Crystal & Space group & System & Functional & Remark & Result & experiment \\
\hline
NiGe & F-43m & - & DFT (LDA) & - & density of states within about 0.2 eV of the Fermi level 0.499 states/eV per atom; mean Fermi velocity 8.173 10⁵ m/s; energy relative to the Pnma structure 687.9 meV/atom & - \\
MgS & P3m1 & - & HSE06@PBE & - & theoretical smallest direct gap 4.355 eV & - \\
trigonal SnTiSe4 & #156 & +2.25% [0001] uniaxial strain & PET-MAD-S 1.6+D3(BJ) (machine-learned potential) & - & lowest optical phonon at the zone centre (negative if imaginary) 20.23 cm⁻¹ & - \\
orthorhombic ordered In0.5Ga0.5As0.5Sb0.5 & #25 & under 6 GPa & PET-OMat-S (machine-learned potential) & - & volume 26.9 Å³/atom & - \\
Co4GeSi3 & R3 & - & DFT-PBEsol & - & lowest optical phonon at the zone centre (negative if imaginary) 184.8 cm⁻¹ & - \\
orthorhombic Hf2Ca2GeCl5 & #71 & - & DFT-PBEsol & - & density 5.091 g/cm³; mean distance to the nearest neighbour 2.633 Å; lattice constant a 3.895 Å; lattice constant b 7.320 Å; lattice constant c 15.72 Å; mean distance from the Ge site to its 6 nearest neighbours 2.620 Å & - \\
hexagonal Sn3CuAg2 & #194 & - & DFT-r2SCAN & - & density of states within about 0.4 eV of the Fermi level 0.324 states/eV per atom & - \\
monoclinic BiSbSeTe2 & #12 & +3% biaxial strain parallel to (100), zero out-of-plane strain & PBE+D3(BJ) & - & mean distance to the nearest neighbour 3.013 Å; shortest distance from Te to its first shell of neighbours 2.978 Å; longest distance from Te to its first shell of neighbours 3.119 Å & - \\
zinc-blende CdS & #216 & +1% [001] uniaxial strain & GW (G0W0 from PBE) & - & theoretical band gap 1.91 eV & unstrained CdS (sphalerite, F-43m): band gap = 2.42 eV (298 K) \\
tetragonal SnTi2SrO6 & #123 & - & DFT-PBEsol & - & theoretical band gap 1.46 eV & - \\
tetragonal Ga2TlSb3 & #119 & - & DFT-PBE & - & density 5.977 g/cm³; mean distance to the nearest neighbour 2.744 Å; lattice constant a 4.510 Å; lattice constant c 19.37 Å; mean distance from the Sb site to its 4 nearest neighbours 2.775 Å & - \\
cubic perovskite NbKO3 & - & -2.25% (110) biaxial strain & HSE06@PBE & - & theoretical smallest direct gap 3.904 eV & - \\
grattarolaite (Fe3PO7) & R3m & -1.2% biaxial strain in the (0001) plane & mBJ & not the ground state & largest spin moment on one atom 4.186 μB & unstrained Fe3PO7 (rhombohedral, non-centrosymmetric, R3m): ordered moment = 4.3 μB (powder, for Fe) \\
cubic Hf3Ge & #223 & with the lattice vectors of Nb3Ge & DFT-PBE & - & density of states within about 0.2 eV of the Fermi level 1.021 states/eV per atom; shear modulus (Hill average) 73.14 GPa; Young's modulus (Hill average) 196.0 GPa; elastic constant C11 372.3 GPa; elastic constant C12 119.4 GPa; elastic constant C44 49.85 GPa & - \\
orthorhombic Al4Ni2CoCu & #47 & - & rVV10 & - & density of states within about 0.2 eV of the Fermi level 0.463 states/eV per atom & - \\
In4PAsSb2 & Pmm2 & - & PET-OMat-S (machine-learned potential) & - & bulk modulus 43 GPa & - \\